When a two-dimensional crystal of monoclinic Bi1 Br6 Rh1 (C2) (2 layers) is calculated with HSE06+D3, the electron affinity is 4.51 eV.
We ran HISS on monoclinic Bi2 O4 Sr1 (C2/m) and found that its theoretical widest gap near the Fermi level is 4.249 eV and its theoretical gap between filled and empty levels is 4.249 eV.
When tetragonal Cr1 Ti2 Zn1 (110) (P4/mmm) (4.3 Å film) is calculated with DFT (PBEsol), the density of states within about 0.2 eV of the Fermi level is 1.084 states/eV per atom.
We ran r2SCAN meta-GGA on trigonal Ba5 Nb2 O15 Ta2 (P3m1) and found that its hole mass (harmonic mean over directions) is 1.521 m_e and its energy of mixing from Ba5Ta4O15 and Ba5Nb4O15 in the P-3m1 structure is 0.125 meV/atom.
We ran HISS on the (11-20) surface of RuCo3 (P-6m2) (6.4 Å film) and found that its net magnetic moment is 1.81 μB per atom.
We ran r2SCAN meta-GGA on the (101) surface of CaSc4Zn5 (P4/mmm) (6.6 Å film) and found that its surface energy is 1.49 J/m².
We ran PET-OMat-S (machine-learned potential) on tetragonal As3 Au5 Ba2 (P-4m2) and found that its shear modulus (Hill average) is 16.87 GPa, its Young's modulus (Hill average) is 46.44 GPa, its elastic constant C11 is 97.04 GPa, its elastic constant C12 is 41.13 GPa, its elastic constant C13 is 49.28 GPa and its elastic constant C33 is 89.29 GPa.
We ran rev-vdW-DF2 on W at the Zr position in orthorhombic Hf1 Si8 Ti1 Zr2 (Amm2) (1 in 8) and found that its density of states within about 0.4 eV of the Fermi level is 0.326 states/eV per atom.
When a neutral S antisite on the As site in gersdorffite (nickel arsenic sulfide) (P213) (24-atom cell) is calculated with DFT (PBEsol), the density of states within about 0.4 eV of the Fermi level is 0.517 states/eV per atom.
We ran PBEsol+DMFT on Al substituting for Fe (next to 2 Co, 4 Fe, 2 Ni and 4 Pt) in Fe6Co3Pt4Ni3 (Cmmm) (1 in 12) and found that its largest lasting moment of a d shell in the paramagnet is 2.561 μB and its largest instantaneous moment of a d shell is 2.782 μB.
When La at the vanadium position in scheelite-type yttrium orthovanadate (1 in 4) is calculated with DFT (PBEsol), the lattice constant a is 5.229 Å, the lattice constant c is 11.13 Å, the mean distance from the doped site to its 4 nearest neighbours is 2.282 Å and the change in volume per atom is 9.041 %.
When GdZnSn2 (P4/nmm) is calculated with MACE-MPA-0 (machine-learned potential), the formation energy is -0.48 eV per atom.
We ran BEEF-vdW on monoclinic Bi2O2Se (bismuth oxyselenide) (C2/c) and found that its mean electron effective mass is 0.34 electron masses. In the lab, Bi2O2Se (I4/mmm) shows an electron mass of 0.37 m_e (along c).
We ran DFT-LDA on monoclinic O6 Sr1 W2 (010) (C2/m) (4.4 Å film) and found that its electron affinity is 4.25 eV.
When a (010)-oriented film of Be1 Hg4 Te5 (about 9 Å thick (on the ordered crystal's own axes), with Se for the outermost Te) is calculated with DFT (PBEsol), the ionization potential is 5.24 eV.
We ran HSE06 hybrid DFT on monoclinic Ba1 F1 S1 (100) (C2/m) (5.9 Å film) and found that its theoretical smallest direct gap is 2.881 eV. When bulk Ba1 F1 S1 (C2/m) is measured, the band gap is 2.7 eV (optical reflectance).
We ran optB86b-vdW on Hf at the vanadium position in orthorhombic Ge6 Ta1 V2 (C222) (1 in 8) and found that its density of states within about 0.4 eV of the Fermi level is 0.441 states/eV per atom.
We ran HSE06 hybrid DFT on F at the N position in orthorhombic N2 Ru1 Zr4 (Cmcm) (1 in 8) and found that its density of states within about 0.4 eV of the Fermi level is 0.361 states/eV per atom.
When a (11-20)-oriented film of Cu1 Ir1 S2 (about 14 Å thick (on the ordered crystal's own axes), with Ru for the outermost Ir) is calculated with BLYP, the work function is 4.39 eV.
We ran r2SCAN+rVV10 on monoclinic Pt1 S3 Si1 (C2/m) and found that its formation energy is -0.69 eV per atom.
We ran BEEF-vdW on the (100) surface of Mg3SSe2 (Immm) (9.5 Å film) and found that its electron affinity is 4.08 eV.
We ran r2SCAN meta-GGA on rhombohedral As1 Ga2 N1 (11-20) (R3m) (7.2 Å film) and found that its electron affinity is 4.35 eV.
When the (101) surface of YRuSb2 (P4/nmm) (11.8 Å film) is calculated with r2SCAN meta-GGA, the work function is 4.41 eV.
We ran BEEF-vdW on Sn substituting for Al in Mo3Co3Al2 (R32) (1 in 8) and found that its density of states within about 0.4 eV of the Fermi level is 0.938 states/eV per atom.
When C at the O position (site 1 of 3) in Ruddlesden-Popper Sr3Fe2O7 (1 in 28) is calculated with DFT (PBEsol), the density of states within about 0.4 eV of the Fermi level is 0.256 states/eV per atom, the net spin moment of the cell is 22.52 μB and the largest spin moment on one atom is 2.584 μB.
We ran HISS on Cd at the In position in inverse perovskite La3InO (1 in 8) and found that its density of states within about 0.4 eV of the Fermi level is 0.453 states/eV per atom.
When W at the Sc position in monoclinic In1 N1 Sc2 Y1 (P2/m) (1 in 12) is calculated with HSE06 hybrid DFT, the density of states within about 0.4 eV of the Fermi level is 0.390 states/eV per atom.
We ran OFR2 on HfScNbB6 (P-6m2) and found that its theoretical band gap is 0.00 eV.
We ran vdW-DF-cx on monoclinic Cd1 Hg1 S3 Se1 Zn2 (Cm) and found that its theoretical band gap is 0.88 eV.
When orthorhombic ordered ZnS0.2Te0.8 (100) (Imm2) (8.4 Å film) is calculated with Stillinger-Weber (force field), the surface energy is 0.76 J/m².
We ran LMBJ on cubic KTaO3 (potassium tantalate) (Pm-3m) and found that its theoretical widest gap near the Fermi level is 3.685 eV and its theoretical gap between filled and empty levels is 3.685 eV. In the lab, it shows a band gap of 3.5 eV (n-type).
When Al substituting for W in Ba3W2O9 (R-3c) (1 in 4) is calculated with HSE06 hybrid DFT, the theoretical widest gap near the Fermi level is 2.405 eV, the theoretical gap between filled and empty levels is 2.401 eV, the net spin moment of the cell is 3 μB and the largest spin moment on one atom is 0.708 μB.